crystal & symmetry & case & functional & remark & result & experiment \\
\hline
spinel MgRh2O4 & Fd-3m & neutral O vacancy, 28-atom cell & r2SCAN meta-GGA & - & calculated max. energy gap near E$_F$ 1.161 eV; calculated E$_{gap}$ (HOMO-LUMO) 1.161 eV & - \\
MoS$_2$ (molybdenum sulfide) & - & point defect In$_{Mo}$ in a sheet, 1 in 12 & DFT (PBEsol) & doubtful: the moment doesn't fit the electron count, so bands are partly filled on this k-mesh & calculated max. energy gap near E$_F$ 0.648 eV; calculated E$_{gap}$ (HOMO-LUMO) 0.000 eV & - \\
TiS$_2$ (titanium sulfide) & - & point defect Sb$_{Ti}$ in a sheet, 1 in 12 & GFN1-xTB (tight binding) & - & calculated max. energy gap near E$_F$ 0.519 eV; calculated E$_{gap}$ (HOMO-LUMO) 0.000 eV & - \\
β-Si$_3$N$_4$ & - & point defect S$_{N}$ (site 2 of 2), 1 in 16 & PBE0@PBE & doubtful & calculated max. energy gap near E$_F$ 2.381 eV & undoped Si3N4 (amorphous): band gap 5.0 eV (approximate value) \\
coesite (SiO$_2$) & - & - & mBJ & - & calculated max. energy gap near E$_F$ 7.798 eV; calculated E$_{gap}$ (HOMO-LUMO) 7.798 eV & SiO2 (amorphous, fused silica): band gap 8.9 eV \\
zincblende Si$_{0.5}$Ge$_{0.5}$ & - & - & r2SCAN meta-GGA & - & calculated max. energy gap near E$_F$ 0.835 eV; calculated E$_{gap}$ (HOMO-LUMO) 0.835 eV & Si0.5Ge0.5 (alloy, amorphous): optical gap 1.45 eV (film, hydrogenated a-Si,Ge:H, about 50 at.% Ge, glow discharge, Tauc plot) \\
Ba2TiSnO6 & Amm2 & neutral O vacancy (next to 1 Sn and 1 Ti), 40-atom cell & PBEsol0 & - & calculated max. energy gap near E$_F$ 3.139 eV; calculated E$_{gap}$ (HOMO-LUMO) 3.139 eV & - \\
InGaAlAs3 & P1 & neutral In-on-Ga antisite (site 2 of 2), 24-atom cell & PBE+D3 & - & calculated max. energy gap near E$_F$ 0.210 eV; calculated E$_{gap}$ (HOMO-LUMO) 0.210 eV & - \\
NaTlO2 & R-3m & - & r2SCAN meta-GGA & - & calculated max. energy gap near E$_F$ 1.040 eV; calculated E$_{gap}$ (HOMO-LUMO) 1.040 eV & - \\
15R-SiC & R3m & point defect C$_{i}^{0}$, 40-atom cell & PBE+D3(BJ) & doubtful: the moment doesn't fit the electron count, so bands are partly filled on this k-mesh & calculated max. energy gap near E$_F$ 0.755 eV; calculated E$_{gap}$ (HOMO-LUMO) 0.000 eV & undoped SiC (15R, R3m): band gap 3.0 eV (indirect) \\
MgZn$_5$O$_6$ (magnesium zinc oxide) & Cm & point defect In$_{Zn}$ (site 1 of 5), 1 in 15 & DFT (PBEsol) & - & calculated max. energy gap near E$_F$ 0.807 eV; calculated E$_{gap}$ (HOMO-LUMO) 0.000 eV & - \\
ordered WS$_{1.25}$Se$_{0.75}$ & Pm & point defect V$_{S}^{0}$ (site 2 of 5), 24-atom cell & GFN1-xTB (tight binding) & - & calculated max. energy gap near E$_F$ 0.215 eV; calculated E$_{gap}$ (HOMO-LUMO) 0.215 eV & - \\
GeCu2O4 & Fddd & - & PBEsol0 & doubtful & calculated max. energy gap near E$_F$ 3.768 eV & - \\
In3Ga2AlN6 & P3m1 & - & DFT (PBEsol) & - & calculated max. energy gap near E$_F$ 0.203 eV; calculated E$_{gap}$ (HOMO-LUMO) 0.203 eV & - \\
MnAl2O4 spinel & Fd-3m & - & HSEsol & - & calculated max. energy gap near E$_F$ 4.603 eV; calculated E$_{gap}$ (HOMO-LUMO) 4.603 eV; maximum atom-resolved spin moment 4.487 μB & ordered moment 3.58 μB (spinel, for Mn, 4.2 K, tetrahedral site, inversion 0.042, not corrected for inversion, neutron diffraction) \\
Ge$_2$Si & Imma & point defect Ge$_{Si}^{0}$, 30-atom cell & HSE06 hybrid DFT & - & calculated max. energy gap near E$_F$ 1.004 eV; calculated E$_{gap}$ (HOMO-LUMO) 1.004 eV & - \\
Ge$_2$As$_2$Te$_5$ & P$\bar{3}$m1 & - & r2SCAN meta-GGA & - & calculated max. energy gap near E$_F$ 0.280 eV; calculated E$_{gap}$ (HOMO-LUMO) 0.280 eV & - \\
cubic SrCl$_2$ & - & point defect S$_{Cl}$, 1 in 16 & DFT (PBE) & - & calculated max. energy gap near E$_F$ 4.351 eV; calculated E$_{gap}$ (HOMO-LUMO) 0.000 eV & undoped SrCl2 (Fm-3m): band gap 7.5 eV \\
Sn2GeSiO8 & Pmmm & Bi substituting for Sn (site 2 of 2), 1 in 8 & PBEsol+D3(BJ) & - & calculated max. energy gap near E$_F$ 0.665 eV; calculated E$_{gap}$ (HOMO-LUMO) 0.000 eV & - \\
GaAl$_5$N$_6$ (gallium aluminum nitride) & Cm & - & DFT (PBE) & - & calculated max. energy gap near E$_F$ 3.547 eV; calculated E$_{gap}$ (HOMO-LUMO) 3.547 eV & - \\
ordered W$_{0.75}$Mo$_{0.25}$Se$_{1.25}$Te$_{0.75}$ & P3m1 & - & PBE0@PBE & - & calculated max. energy gap near E$_F$ 1.444 eV; calculated E$_{gap}$ (HOMO-LUMO) 1.444 eV & - \\
wurtzite BN & - & point defect O$_{N}$, 1 in 18 & PW91 & - & calculated max. energy gap near E$_F$ 5.107 eV; calculated E$_{gap}$ (HOMO-LUMO) 0.000 eV & undoped BN (hexagonal layered, P63/mmc): band gap 6.08 eV (two-photon excitation spectroscopy) \\
Cd$_5$HgS$_6$ (cadmium mercury sulfide) & P3m1 & point defect V$_{Cd}^{0}$ (site 3 of 5), 36-atom cell & LAK & - & calculated max. energy gap near E$_F$ 1.407 eV; calculated E$_{gap}$ (HOMO-LUMO) 0.000 eV & - \\
Mg$_2$Cd$_3$ZnTe$_6$ (magnesium cadmium zinc telluride) & P2 & - & HSE03 & - & calculated max. energy gap near E$_F$ 1.761 eV; calculated E$_{gap}$ (HOMO-LUMO) 1.761 eV & - \\